B1WC predicts that rhombohedral GST124 (No. 160) (remark: doubtful) has a computed largest energy gap near the Fermi level of 0.677 eV and a computed HOMO-LUMO energy gap ΔE$_{HL}$ of 0.677 eV.

HSE06 gives orthorhombic Gd$_{2}$SnS$_{5}$ (No. 55) a computed largest energy gap near the Fermi level of 0.812 eV, a computed HOMO-LUMO energy gap ΔE$_{HL}$ of 0.812 eV and a highest spin moment of any atom of 7.019 μ_B.

HSE06 predicts that a neutral vacant oxygen site (Va$_{\mathrm{O}}$) (next to 4 Li and 2 Ru) in monoclinic Li$_{3}$RuO$_{4}$ (No. 13) (cell size N$_{atoms}$ = 32) has a computed largest energy gap near the Fermi level of 2.016 eV, a computed HOMO-LUMO energy gap ΔE$_{HL}$ of 2.016 eV, a total magnetic moment per cell of 0.000 μ_B and a highest spin moment of any atom of 1.806 μ_B.

HSE06 gives powellite (calcium molybdate) a computed largest energy gap near the Fermi level of 4.851 eV and a computed HOMO-LUMO energy gap ΔE$_{HL}$ of 4.851 eV. Experimentally, it has a band gap of 3.87 eV (powder, optical band gap).